Formula	Symmetry	System	experimental value	Theory	Remark	Computed band gap [eV]
SnSb4Se7	P-3m1	-	-	PBEsol	-	0.00
AlBi2Se4	R-3m	on the lattice of InBi2Se4	-	HSE06	-	0.00
Ga2Se3	Pnma	on the lattice of Sb2Se3	unstrained Ga2Se3 (phase not stated): band gap 1.9 eV	HSE06	-	1.37
MoPt₂Se₅Te	No. 8	under uniaxial strain of +1.5% in the [010] direction, other dimensions fixed	-	rev-vdW-DF2	-	0.00
B2 VRu	No. 221	-1.2% uniaxial strain parallel to [111]	unstrained VRu (CsCl type, Pm-3m): band gap 0 eV (a metal, no gap)	LDA	-	0.00
Ta₃In₂S₆	No. 155	-	-	r²SCAN	-	0.00
Pb₅CdSe₃Te₃	No. 156	(11-20) biaxial strain, ε_∥ = -4.5%, ε_⊥ = 0	-	LDA	-	0.24
C₄H₉PO₄Te	No. 7	-	-	r2SCAN+rVV10	-	3.31
LaFeO3	R-3c	-	-	HSE06	doubtful	1.19
ordered PbHgS₀.₅Se₁.₅	No. 160	-	-	HISS+SOC	-	0.91
beta-InSe	No. 194	P63/mmc before relaxation	band gap 1.34 eV (12 K, photoluminescence)	vdW-DF3-opt2	-	0.21
post-perovskite MgGeO3	Cmcm	-0.5% biaxial strain in the (001) plane	unstrained MgGeO3 (Pbca): optical gap 5.68 eV (polycrystal, 295 K, diffuse reflectance)	optB88-vdW	-	2.87
LiNbIrTl	No. 216	in the unit cell of LiNbIrAl	-	HSE06	-	1.46
spinel Co3Se4	Fd-3m	-	-	BEEF-vdW	-	0.00
CaN6	P21/m	-	-	SOGGA11-X	-	6.57
ZnWO4	P2/c	on the lattice of MnWO4	-	HSEsol	-	4.26